compound; symmetry; method; remark; ω_max(Γ) [cm⁻¹]; experimental value
Zr₃SnO₄F₆; Fm-3m; r2SCAN; "has imaginary modes; without LO-TO splitting"; 660; -
Cu2Sc2O5; Pna21; r2SCAN; without LO-TO splitting; 665; -
Zn₂MnTeO₆; C2/c; r2SCAN+U; without LO-TO splitting; 723; -
BaV(PO4)2; C2/m; r2SCAN+U; without LO-TO splitting; 1168; -
manganese silicon telluride; P-31c; r2SCAN+rVV10; without LO-TO splitting; 481; highest zone-centre phonon = 486.7 cm⁻¹ (trigonal P-31c, single crystal, 100 K, polarised Raman)
Cs₃Ac₃ThSe₈; R-3m; r2SCAN+rVV10; without LO-TO splitting; 167; -
BaLaAuS₃; Cmcm; r2SCAN+rVV10; without LO-TO splitting; 279; -
hexagonal dysprosium oxide; -; r2SCAN; without LO-TO splitting; 515; Dy2O3 (Ia-3): highest zone-centre phonon = 589 cm⁻¹ (powder, Raman)
CaPtSbO₆; P-31c; r2SCAN; without LO-TO splitting; 663; -
lutetium thiophosphate; P2₁/c; r2SCAN+rVV10; without LO-TO splitting; 639; -
rocksalt lithium hydride; -; r2SCAN; without LO-TO splitting; 606; highest zone-centre phonon = 592.4 cm⁻¹
CaGeO3; C2/c; r2SCAN; without LO-TO splitting; 852; -
Na₂C₃O₂; C2/c; r2SCAN; without LO-TO splitting; 2067; -
Ba₂Eu₂Cu₂Ti₂O₁₁; P4/mmm; r2SCAN; "has imaginary modes; without LO-TO splitting"; 713; -
ordered CaSe₀.₅S₀.₅; R-3m; r2SCAN; without LO-TO splitting; 267; -
Ni(ClO4)2; R-3; r2SCAN+rVV10; without LO-TO splitting; 1312; -
boron carbide; Cm; r2SCAN; without LO-TO splitting; 1620; B4C (alloy, R-3m): highest zone-centre phonon = 1590 cm⁻¹ (infrared spectroscopy)
m-lanthanum niobate; -; r2SCAN; without LO-TO splitting; 803; highest zone-centre phonon = 803.4 cm⁻¹ (monoclinic fergusonite, powder, 300 K, Raman spectroscopy)
painite (CaAl₉ZrO₁₅(BO₃)); -; r2SCAN; without LO-TO splitting; 1335; -
BaY₂S₄; Cmcm; r2SCAN+rVV10; without LO-TO splitting; 349; -
ScTaSi₂O₈; I-4m2; r2SCAN; without LO-TO splitting; 1049; -
Ba₂SrCaTe₄; P2/m; r2SCAN+rVV10; without LO-TO splitting; 169; -
CsCl-type HfPt; -; r2SCAN; "has imaginary modes; without LO-TO splitting"; 102; -
MgNiPdF₆; P4₂nm; r2SCAN+U; without LO-TO splitting; 529; -